GaSnO3 (space group P-31m, trigonal) by HSE06 hybrid DFT → computed VBM–CBM gap 2.55 eV
Sc6LiCd2Ga3 (space group Immm, orthorhombic) by PET-OMAD-S (machine-learned potential) → GH 37.19 GPa, Young's modulus (Voigt–Reuss–Hill average) 94.74 GPa, ω_max(Γ) of the simulation cell 358.1 cm^-1, ΔH_mix relative to Sc2CdGa (Fm-3m) and Sc2LiGa (Fm-3m) -5.550 meV per atom, ν_VRH 0.274, speed of sound (longitudinal, polycrystalline) 4.838 km s⁻¹
RbLi2SbBr6 (space group R-3, rhombohedral) by vdW-DF-cx → ΔEf -1.65 eV per atom
BaCaAu2Zn2 (space group C2/m, monoclinic) by DFT (PBEsol) → average DOS within approximately ±0.4 eV of the Fermi level 0.580 states/eV per atom
Ti4PdHg (space group P4/mmm, tetragonal), cell parameters taken from Zr4PdHg by HSE06 hybrid DFT → average DOS within approximately ±0.2 eV of the Fermi level 0.645 states/eV per atom
GaAlN2 (space group R3m, rhombohedral), (0001) biaxial strain, ε = -1% by HSE06 hybrid DFT → computed VBM–CBM gap 4.10 eV
Mo3WIr2Ni2 (space group Fmm2) by optPBE-vdW → ΔEf -0.15 eV per atom
Ag3AsSe4 (space group P-43m), -2.4% biaxial strain in the (111) plane by r2SCAN meta-GGA → average DOS within approximately ±0.2 eV of the Fermi level 0.357 states/eV per atom, E_strained − E_unstrained 6.031 meV per atom, ⟨σ∥⟩ (tension positive) -1.493 GPa
Tl2O6BrCl (space group R3m, rhombohedral) by DFT-LDA → average electronic part of the relative permittivity 3.641, n_avg (long-wavelength limit, mean over directions) 1.908, double refraction (ne − no) -0.172
ScZn2SbO6 (space group R3, rhombohedral), +1.2% uniaxial deformation along [0001] by DFT (PBEsol) → lowest q = 0 optical phonon frequency ν_opt (minus sign if imaginary) 96.65 cm^-1, average electronic part of the relative permittivity 4.710, n_avg (long-wavelength limit, mean over directions) 2.170, double refraction (ne − no) -0.022
Ti2S (space group P63/mmc, hexagonal) by DFT-LDA → V/N 15.1 Å3/atom; vs lab value: Ti2S (Pnnm): volume 14.72 Å³/atom (diffraction)
CoPtSi4 (space group P4/mmm), at 9 GPa by DFT-LDA → V/N 13.3 Å3/atom